Computed values

HSE06 hybrid DFT run on Mg1 O4 S1 (Pmn21) finished: volume per atom = 10.8 Å3/atom; vs measured: Mg1 O4 S1 (Pnma): volume = 11.35 Å³/atom (diffraction)
r2SCAN meta-GGA run on B5 C1 V4 (Cmcm) finished: volume per atom = 8.3 Å3/atom
r2SCAN meta-GGA run on Ni1 P1 S1 (P21/c) finished: volume per atom = 15.5 Å3/atom; vs measured: Ni1 P1 S1 (P213): volume = 14.16 Å³/atom (diffraction)
G0W0@r2SCAN run on K2 Ni1 P2 (Cmcm), start: r²SCAN finished: lowest direct QP gap from one-shot GW starting from r2SCAN = 0.83 eV, offset of the smallest direct gap above the band gap in G0W0 starting from r2SCAN = 0.00 eV
r2SCAN meta-GGA run on KAsTe3 (P1) finished: total magnetic moment per atom = 0.00 Bohr magnetons per atom
HSE06 hybrid DFT run on β-MgH2 (Pa-3) finished: ΔEf = -0.19 eV atom⁻¹; vs measured: MgH2 (rutile-type, P42/mnm): formation enthalpy = -75 kJ/mol (from dissociation enthalpy, standard pressure)
HSE06 hybrid DFT run on Cs2HgCl4 (Ama2) finished: calculated lowest direct bandgap = 4.44 eV
r2SCAN meta-GGA run on Cu3 Li5 O32 Re8 (P2) finished: volume per atom = 24.6 Å3/atom